Simulation summary

La2Ti3O9 (Cm) | DFT-HSE06 | computed minimum direct band gap: 3.68 eV
O9Sr3W2 (C2/c) | DFT-HSE06 | computed minimum direct band gap: 4.45 eV | density ρ: 7.08 g/cm³ | decomposition energy (negative if stable): 29 meV/atom
Ga2SeTe (R3m) | HSE06+D3 | computed minimum direct band gap: 1.10 eV | computed band gap in the presence of spin-orbit coupling: 1.02 eV | density ρ: 5.51 g/cm³ | decomposition energy (negative if stable): 31 meV/atom [experiment: GaTe0.5Se0.5 (alloy, monoclinic, C2/m): band gap = 1.8 eV (nanostructure, photoluminescence)]
wurtzite MgS (P63mc) | DFT-HSE06 | computed minimum direct band gap: 4.57 eV
Ag2BeGeS4 (I-4) | DFT-HSE06 | computed minimum direct band gap: 2.70 eV | density ρ: 4.45 g/cm³
Ta2O5 (C2/c) | DFT-HSE06 | computed minimum direct band gap: 4.76 eV [experiment: Ta2O5 (Amm2): band gap = 4.0 eV (powder, diffuse reflectance)]
WZ gallium monoarsenide | DFT-HSE06 | computed minimum direct band gap: 1.35 eV | computed band gap in the presence of spin-orbit coupling: 1.23 eV [experiment: GaAs (F-43m): band gap = 1.42 eV (298 K, direct); GaAs (phase not stated): band gap = 1.43 eV (near room temperature)]
KMo2O5 (Pnma) | DFT-r2SCAN | computed minimum direct band gap: 0.50 eV
BeFPSr (P4/nmm) | DFT-HSE06 | computed minimum direct band gap: 2.01 eV | density ρ: 3.73 g/cm³ | decomposition energy (negative if stable): -4 meV/atom
BaSrInTaO6 (I-4) | DFT-HSE06 | computed minimum direct band gap: 5.90 eV
AsHf4N4Te (P-1) | HSEsol | computed minimum direct band gap: 1.73 eV | computed band gap in the presence of spin-orbit coupling: 1.59 eV | density ρ: 9.18 g/cm³ | decomposition energy (negative if stable): 21 meV/atom
Al2Ba6O9 (I4/m) | DFT-HSE06 | computed minimum direct band gap: 4.09 eV
AlGeTe (R-3m) | DFT-HSE06 | computed minimum direct band gap: 1.24 eV | computed band gap in the presence of spin-orbit coupling: 1.18 eV
CdMgO2 (R-3m) | DFT-HSE06 | computed minimum direct band gap: 3.44 eV | density ρ: 6.27 g/cm³ | decomposition energy (negative if stable): 60 meV/atom
zinc-blende ruthenium monocarbide | DFT-HSE06 | computed minimum direct band gap: 1.76 eV
GdLa3O23SW6 (P1) | DFT-HSE06 | computed minimum direct band gap: 3.78 eV
Ac2MgO6Si (Fm-3m) | DFT-HSE06 | computed minimum direct band gap: 5.56 eV
Bi8In3IrTa3SbO28 (P1) | DFT-HSE06 | computed minimum direct band gap: 2.31 eV | computed band gap in the presence of spin-orbit coupling: 1.78 eV | density ρ: 8.83 g/cm³ | decomposition energy (negative if stable): 22 meV/atom
Al4F30In4MgNi (P-1), no spin | r²SCAN+rVV10 | computed minimum direct band gap: 2.14 eV
Ba2Ca2CsH5S6Sr4 (I4/mmm) | r²SCAN0 | computed minimum direct band gap: 4.40 eV | density ρ: 3.54 g/cm³ | decomposition energy (negative if stable): 29 meV/atom
CuPdVO6 (P21/m) | DFT-r2SCAN | computed minimum direct band gap: 0.39 eV
yttrium oxysulphate (Y2O2(SO4)) (C2/c) | DFT-r2SCAN | computed minimum direct band gap: 5.95 eV
AsIn3P2 (Cc) | DFT-HSE06 | computed minimum direct band gap: 1.07 eV
AsGeSe4W2 (P-6) | DFT-HSE06 | computed minimum direct band gap: 1.73 eV | computed band gap in the presence of spin-orbit coupling: 1.21 eV